Calculated properties

With DFT (r2SCAN), we obtain for Sr_Ba in BaIn4Ga3 in P4/mmm (substituted fraction x = 1/4) a cell length a of 4.969 Å, a unit-cell edge length c of 8.269 Å, a ⟨dNN⟩ (dopant site, 18-fold coordination) of 3.719 Å and a relative change in mean atomic volume of -0.607 %. With DFT (PBEsol), we obtain for MnFeAl2 in I-4m2 a cell length a of 3.592 Å, a unit-cell edge length c of 7.870 Å, a D_calc of 5.388 g/cc, a mean nearest-neighbor separation of 2.540 Å and a min. internuclear distance of 2.540 Å. Calculations on MnFe5Ni6 in C2/m with DFT (PBEsol) yield a cell length a of 12.15 Å, a b-axis lattice constant of 4.937 Å, a unit-cell edge length c of 4.312 Å, a D_calc of 8.810 g/cc, a mean nearest-neighbor separation of 2.455 Å and a lattice parameter β (conventional cell) of 90.64 °. With DFT (r2SCAN), we obtain for C substituting for N (site 2 of 2) in Ti4N3 in I4/mmm (16.7% C) a cell length a of 4.222 Å, a unit-cell edge length c of 8.545 Å, a ⟨dNN⟩ (dopant site, 6-fold coordination) of 2.119 Å and a relative change in mean atomic volume of 1.195 %. Calculations on Ti substituting for V in V2Cl3Br3 in P-62m (25% Ti) with r2SCAN+D3(BJ) yield a cell length a of 6.343 Å, a unit-cell edge length c of 6.012 Å, a ⟨dNN⟩ (dopant site, 6-fold coordination) of 2.443 Å and a relative change in mean atomic volume of 1.707 %. With DFT (r2SCAN), we obtain for Br_Se in CdZn4S4Se in I-4m2 (substituted fraction x = 1/5) a cell length a of 3.915 Å, a unit-cell edge length c of 28.12 Å, a ⟨dNN⟩ (dopant site, 4-fold coordination) of 2.661 Å and a relative change in mean atomic volume of 1.399 %. Calculations on KTlCl4 in I41/a with DFT (PBEsol) yield a cell length a of 6.914 Å, a unit-cell edge length c of 15.12 Å, a D_calc of 3.540 g/cc, a mean nearest-neighbor separation of 2.575 Å and an average distance between K and its 8 nearest neighbours of 3.207 Å. As measured, it has a = 6.892, c = 15.327 Å (diffraction). With r2SCAN+D3(BJ), we obtain for I substituting for S in GeS2 in P42/nmc (1 in 16) a cell length a of 3.523 Å, a unit-cell edge length c of 11.35 Å, a ⟨dNN⟩ (dopant site, 2-fold coordination) of 2.709 Å and a relative change in mean atomic volume of 5.878 %. With DFT (r2SCAN), we obtain for Cl_O in Ni2SiO4 spinel (substituted fraction x = 1/16) a cell length a of 8.178 Å, an average distance from the dopant atom to the nearest neighboring atom of 2.116 Å and a relative change in mean atomic volume of 5.099 %. Calculations on S_N in Ti3GeN2 in P63/mmc (substituted fraction x = 1/16) with DFT (r2SCAN) yield a cell length a of 3.031 Å, a unit-cell edge length c of 17.91 Å, a ⟨dNN⟩ (dopant site, 6-fold coordination) of 2.311 Å and a relative change in mean atomic volume of 2.364 %. With DFT (r2SCAN), we obtain for Ge substituting for N in wurtzite AlN in P63mc (1 in 24) a cell length a of 3.139 Å, a unit-cell edge length c of 5.061 Å, a ⟨dNN⟩ (dopant site, 4-fold coordination) of 2.269 Å and a relative change in mean atomic volume of 3.806 %. Calculations on Bi_S (site 3 of 3) in hexagonal Ga2S3 (substituted fraction x = 1/18) with DFT (r2SCAN) yield a cell length a of 6.561 Å, a unit-cell edge length c of 18.15 Å, a ⟨dNN⟩ (dopant site, 2-fold coordination) of 2.620 Å and a relative change in mean atomic volume of 3.002 %.